HSE06 gives CaMg<sub>3</sub>La<sub>2</sub>Ni<sub>4</sub> (C222) (using the CaMg<sub>3</sub>La<sub>2</sub>Pt<sub>4</sub> cell parameters) a D(E) averaged from about 0.2 eV below to about 0.2 eV above E<sub>F</sub> of 0.518 states/eV per atom.
As measured, BaSrTi2O6 (alloy, Pm-3m) has a band gap of 3.46 eV (film, optical absorption edge). r2SCAN predicts that BaSrTi<sub>2</sub>O<sub>6</sub> (P4/mmm) (-0.8% (001) biaxial strain) has a calculated energy band gap of 2.21 eV.
PBEsol predicts that Zr<sub>4</sub>N<sub>2</sub>O<sub>5</sub> (I4cm) has a lowest zone-center optical phonon frequency (negative if imaginary) of 130.8 cm-1, a one-third of the trace of the high-frequency dielectric tensor of 6.581, a directionally averaged long-wavelength refractive index of 2.565 and a Δn (n<sub>e</sub> − n<sub>o</sub>) of -0.002.
vdW-DF3-opt1 gives GeP<sub>4</sub>S<sub>7</sub> (P-3m1) a volume of 18.1 Å3/atom.
rev-vdW-DF2 predicts that GeP (P-3m1) has a K<sub>0</sub> of 43 GPa.
PET-OMat-S (machine-learned potential) predicts that Sb<sub>2</sub>InSe<sub>4</sub>Cl (C2/m) (remark: doubtful: it relaxed to a cell whose proportions differ from the given one's by over 8%) has a Voigt–Reuss–Hill shear modulus of 11.77 GPa, an E<sub>Hill</sub> of 30.35 GPa, a Poisson's ratio from the Hill-averaged bulk and shear moduli of 0.289, a longitudinal sound velocity v<sub>l</sub> (polycrystalline) of 2.762 km s⁻¹, a transverse elastic wave velocity in the polycrystal of 1.504 km s⁻¹ and an elastic Debye temperature θ<sub>D</sub> of 163.9 K.
r2SCAN predicts that RbBe4As3 (P4/mmm) has a formation energy of -0.36 eV per atom.
vdW-DF2 predicts that Ga<sub>4</sub>AlBAs<sub>6</sub> (P3m1) (+2% (11-20) biaxial strain) has a volume of 24.6 Å3/atom.
HSE06+D3(BJ) predicts that PdSnS<sub>4</sub> (P2/m) (remark: doubtful) has a calculated minimum vertical band gap of 1.016 eV.
Experimentally, unstrained UIr (P21/c) has an ordered moment of 0.6 μB (for U). PBEsol+SOC gives UIr (P21/c) (+4.5% uniaxial strain along [010]) (remark: doubtful) a D(E) averaged from about 0.4 eV below to about 0.4 eV above E<sub>F</sub> of 2.415 states/eV per atom, a highest spin moment of any atom of 0.940 μB and a maximum absolute site-resolved orbital moment m<sub>orb</sub> of 0.982 μB.
HSE06 gives Sn<sub>5</sub>C<sub>4</sub>Si (Cm) (remark: doubtful: it includes the strain energy of another functional's geometry) a formation energy of 0.77 eV per atom.
r2SCAN gives W<sub>8</sub>Re (I4/mmm) a formation energy of 0.01 eV per atom.
HSE06 gives Pb5Ge3O8 (I4mm) a conduction-band effective mass of 0.36 m_e.
HSE06+D3 predicts that MnO<sub>3</sub>Cl (Cmc2<sub>1</sub>) (under 4 GPa) has a volume of 15.0 Å3/atom.
r2SCAN predicts that MnCoC<sub>2</sub> (Pm) has a formation energy of 0.49 eV per atom.
r2SCAN predicts that TiPtCo<sub>2</sub> (P2<sub>1</sub>/m) has a calculated energy band gap of 0.00 eV.
r2SCAN+D3(BJ) predicts that C<sub>16</sub>H<sub>6</sub>Cl<sub>2</sub>N<sub>4</sub> (P2<sub>1</sub>/c) (under 4 GPa) has a largest H–ligand distance in the first coordination shell of 1.082 angstrom and a ΔV/V<sub>0</sub> of -15.67 %.
HSE12 predicts that Ti<sub>5</sub>Ru<sub>6</sub>Al (Immm) has a volume of 14.0 Å3/atom.
r2SCAN gives LiCo2IO6 (R3) (+1.5% biaxial strain in the (10-10) plane, other dimensions held) a mean in-plane stress σ<sub>∥</sub> (positive = tensile) of 4.630 GPa.
MACE-MPA-0 (machine-learned potential) gives Hg8SeTe7 (R3m) a lowest zone-center optical phonon frequency (negative if imaginary) of 12.89 cm-1.
mTASK gives C<sub>32</sub>H<sub>34</sub>N<sub>2</sub>O<sub>2</sub>S<sub>2</sub> (P-1) (under 4.5 GPa) (remark: doubtful) an orientationally averaged effective hole mass (harmonic average) of 6.567 m_e.
r2SCAN predicts that Ti<sub>3</sub>Ni<sub>3</sub>PtBi<sub>4</sub> (Cm) has a conduction-band effective mass of 0.63 m_e.
vdW-DF3-opt2 predicts that YBi3Mo4N12 (C2) has a formation energy of -0.28 eV per atom.
r2SCAN gives Sm<sub>4</sub>SbSe<sub>3</sub> (I4/mmm) (-2% (001) biaxial strain) (remark: doubtful: the run may have ended in a false, metastable or unconverged electronic or spin state) a volume of 28.9 Å3/atom.
PBEsol gives SrPd<sub>5</sub>Ga<sub>2</sub> (Immm) (-2.4% (100) biaxial strain) a D(E) averaged from about 0.2 eV below to about 0.2 eV above E<sub>F</sub> of 0.289 states/eV per atom, an energy difference ΔE with respect to the unstrained lattice of 12.81 meV/atom and a mean in-plane stress σ<sub>∥</sub> (positive = tensile) of -5.017 GPa.
HSE12s predicts that LuGaB<sub>2</sub>O<sub>6</sub> (R-3) has a calculated minimum vertical band gap of 7.467 eV and an orientationally averaged effective hole mass (harmonic average) of 1.895 m_e.
PBEsol predicts that MgZnAl<sub>4</sub>Se<sub>8</sub> (R3m) has a formation energy of -0.82 eV per atom.
r2SCAN predicts that AuPd<sub>2</sub>CuSn<sub>2</sub> (P3m1) ([1-100] axis strained uniaxially by -0.5%) has a D(E) averaged from about 0.2 eV below to about 0.2 eV above E<sub>F</sub> of 0.306 states/eV per atom, an energy difference ΔE with respect to the unstrained lattice of -1.717 meV/atom and an applied uniaxial stress (σ > 0 for tension) of -1.887 GPa.
GFN1-xTB (tight binding) predicts that CSi5 (C222) (+4.5% biaxial strain in the (010) plane) has a volume of 18.6 Å3/atom.
HSE06+BSE predicts that BaSr3O4 (Pm-3m) has an index of refraction at 589 nm (excitons included) of 2.013.
PET-OMat-S (machine-learned potential) gives VNbO<sub>4</sub> (P2<sub>1</sub>/m) (under +2.25% shear between [001] and [100]) an energy difference ΔE with respect to the unstrained lattice of 0.441 meV/atom and a τ of 0.354 GPa.
When RhAs (Pnma) is measured, the volume is 15.09 Å³/atom (diffraction). PET-OMAD-S (machine-learned potential) gives MnP-type RhAs a volume of 15.3 Å3/atom.